First-principles data

With r2SCAN+rVV10, we obtain for KSr2NF2 (P-3m1) a mean atomic volume of 18.5 Å3/atom.
With HSE06+D3, we obtain for Sr3Pb5TeBr14 (Cm) a mean atomic volume of 30.1 Å3/atom.
With r²SCAN, we obtain for ErRe2SiC (Cmcm) a mean atomic volume of 15.3 Å3/atom.
With r²SCAN, we obtain for tetragonal CuGaNi (P4mm, tetragonal) a mean atomic volume of 11.8 Å3/atom.
In the lab, AuBaBi (P63/mmc) shows a volume of 31.84 Å³/atom (diffraction). Calculations on hexagonal AuBaBi (P6<sub>3</sub>/mmc, hexagonal) with r2SCAN+rVV10 yield a mean atomic volume of 32.2 Å3/atom.
With r²SCAN, we obtain for trigonal DyLi<sub>3</sub>Sb<sub>2</sub> (P-3m1, trigonal) a mean atomic volume of 21.3 Å3/atom.
In experiments on HfMo2 (Fd-3m), the volume is 17.97 Å³/atom (diffraction). With r²SCAN, we obtain for HfMo2 (Fd-3m) a mean atomic volume of 17.9 Å3/atom.
Calculations on cubic CIrSc (P2<sub>1</sub>3, cubic) with r²SCAN yield a mean atomic volume of 13.6 Å3/atom.